Computed values

With r²SCAN, we obtain for Th2P2SeS in P21/m (at 1 GPa) a mean atomic volume of 22.4 Å³ per atom.
With r²SCAN, we obtain for L21 Co2GaMn a net magnetic moment μ of 1.09 μ_B/atom. In experiments on it, the saturation moment per atom is 1.012 μB (L21 full Heusler (Cu2MnAl type), magnetometry).
Calculations on orthorhombic NbRh in Pmma with r²SCAN yield an average DOS within approximately ±0.2 eV of the Fermi level of 0.948 states/eV per atom and a mean magnitude of the group velocity on the Fermi surface of 4.209 10⁵ m/s.
With r²SCAN, we obtain for KSrCO3F in P-6m2 (+4.5% uniaxial strain along [0001]) an average electron effective mass of 0.62 m_0.
With rev-vdW-DF2, we obtain for trigonal ordered W0.5Mo0.5Te2 in P-3m1 (+1% (0001) biaxial strain) a mean atomic volume of 25.8 Å³ per atom.
With rVV10, we obtain for hexagonal SnO (tin(II) oxide) in P6_3mc a ΔE relative to Cmce of 266.6 meV atom⁻¹.
Calculations on tetragonal H4Li4V in I4/m with LDA (remark: not the ground state) yield a net magnetic moment μ of 0.33 μ_B/atom.
With PBE+rVV10L, we obtain for trigonal InN3Sc2 in P-3m1 (+1.6% (0001) biaxial strain) a mean atomic volume of 12.2 Å³ per atom.
With SCAN, we obtain for Ti3Pd3GeSi2 in P-62m an average DOS within approximately ±0.2 eV of the Fermi level of 0.487 states/eV per atom.
With PBEsol, we obtain for monoclinic ordered Sc0.5In0.5N in C2/m (shear strain of +1.12% between the [100] and [010] directions) an average nearest-neighbor distance of 2.250 Å, a d_min(Sc–first shell) of 2.216 Å and a longest Sc–neighbour distance in the first coordination sphere of 2.300 Å.
Calculations on KO3Cl in R3m with PBE yield a ρ of 2.264 g/cm^3, an average nearest-neighbor distance of 1.785 Å, a lattice parameter along the a axis of 5.796 Å, a cell length c of 9.267 Å and a mean bond length between the Cl site and its 3 nearest neighbours of 1.511 Å. Experiment gives KO3Cl (monoclinic, P21/m) a density of 2.32 g/cm³ (specific gravity).
Calculations on 6H-carborundum in P6_3mc (P63mc before relaxation) with r2SCAN+D3(BJ) (remark: doubtful: it includes the strain energy of another functional's geometry) yield a ΔE relative to Pmma of -908.8 meV atom⁻¹.
Calculations on tetragonal AsIn3Sb2 in I4/mmm with LDA (remark: doubtful: the k-mesh, or the interpolation on it, may be too coarse) yield an average DOS within approximately ±0.2 eV of the Fermi level of 0.600 states/eV per atom.
Calculations on tetragonal Co2FePd in I4/mmm (-2.4% (001) biaxial strain) with WC yield a computed E_g of 0.00 eV.
Calculations on monoclinic HfN8Si5 in Pm with PBEsol yield an average electron effective mass of 0.91 m_0.
With PBEsol, we obtain for orthorhombic Al2LaNi in Cmmm (+1.5% (001) biaxial strain) a mean atomic volume of 20.2 Å³ per atom.
Calculations on a free-standing 2D crystal of BiSbSe3 with PBEsol yield an average nearest-neighbor distance of 2.806 Å, an out-of-plane distance between the outermost atoms of 6.928 Å, a lattice parameter along the a axis of 4.053 Å, a unit cell dimension b of 7.040 Å and an average distance from the Se site to its first coordination shell of 2.916 Å.
With HSE06, we obtain for GaSc3O6 in R-3 a computed E_g of 6.03 eV.
With PBE, we obtain for hexagonal SnC (tin monocarbide) in P6_3mc a computed E_g of 0.72 eV.
Calculations on monoclinic CoIr7Ti4 in C2/m (at a pressure of 10 GPa) with PBEsol yield a longest Ir–neighbour distance in the first coordination sphere of 2.989 Å and a relative volume variation of -3.415 %.
With PBE, we obtain for trigonal AlBi2CuSe5 in P3m1 (remark: doubtful: it includes the strain energy of another functional's geometry) a heat of formation of -0.36 eV/atom.
With HSE06, we obtain for hexagonal S2ScTl in P6_3/mmc (+1.2% (10-10) biaxial strain) a computed E_g of 1.44 eV. As measured, unstrained S2ScTl (P63/mmc) has a band gap of 1.51 eV (optical).
Calculations on CaCu5-type LaCo5 in P6/mmm (+0.8% biaxial strain in the (11-20) plane) with PET-OMat-S (machine-learned potential) yield a mean atomic volume of 14.5 Å³ per atom. As measured, unstrained LaCo5 (P6/mmm) has a volume of 14.96 Å³/atom (diffraction).
With RPBE, we obtain for cubic Ag2AuCd in Fm-3m an average DOS within approximately ±0.2 eV of the Fermi level of 0.301 states/eV per atom and a mean magnitude of the group velocity on the Fermi surface of 13.04 10⁵ m/s.
With PBE, we obtain for low cristobalite (silicon(IV) oxide) (ε_[110] = -1%, uniaxial) a lowest zone-center optical phonon frequency (negative if imaginary) of 35.11 cm⁻¹, an average high-frequency dielectric constant of 2.232 and a static refractive index n(0) averaged over directions of 1.494. In the lab, unstrained SiO2 (P41212) shows an electronic permittivity of 2.2 (along c). In the lab, unstrained SiO2 (low-cristobalite, P41212) shows a refractive index of 1.487 (at 589 nm, 298 K, synthetic, mean index, white light, immersion).
With PBEsol+U, we obtain for a free-standing 2D crystal of GeRhSnTe6V (ε_biax = +2.4% in plane) a largest atomic spin magnetic moment of 2.153 Bohr magnetons.
With HSE06@PBE, we obtain for monoclinic Ga2In6S3Se5 in Pm (-1.6% (001) biaxial strain) a computed E_g of 1.57 eV.
With PET-OMat-S (machine-learned potential), we obtain for TiPdSi2 in Pmc21 a heat of formation of -0.49 eV/atom.
With PBE+rVV10L, we obtain for MnNi2Zn in Pmmm (+3% shear strain between [010] and [100]) a net magnetic moment μ of 1.08 μ_B/atom.
Calculations on monoclinic ordered InSe0.5S0.5 in Pm (Pm site ordering, fraction of unlike pairs = 50%) with r2SCAN+rVV10 (remark: doubtful: it includes the strain energy of another functional's geometry) yield a heat of formation of -0.69 eV/atom.
Calculations on TaRe2SnSe3S5 in P3m1 with PBE+D3(BJ) yield a net magnetic moment μ of 0.02 μ_B/atom.
With PET-OMat-S (machine-learned potential), we obtain for Rb2S3 in Cmc21 a mean atomic volume of 32.1 Å³ per atom. In the lab, it shows a volume of 30.28 Å³/atom (diffraction).